berthierite (FeSb2S4) (Pnma) (at 4 GPa) was studied in LDA, where its volume per atom equals 17.8 Å³/atom. Experiment gives FeSb2S4 (Pnma) at ambient pressure a volume of 21.65 Å³/atom (diffraction). cubic Laves phase yttrium dialuminide (on the lattice of CaAl2) was studied in PBE, where its density of states within about 0.2 eV of the Fermi energy equals 0.588 states/eV per atom. hexagonal HfZr2N3 (P-6m2) (+1% biaxial strain in the (0001) plane) was studied in SCAN, where its density of states within about 0.4 eV of the Fermi energy equals 0.227 states/eV per atom. monoclinic RhAgCu4 (Cm) was studied in PET-OMat-S (machine-learned potential), where its bulk modulus B equals 145 GPa.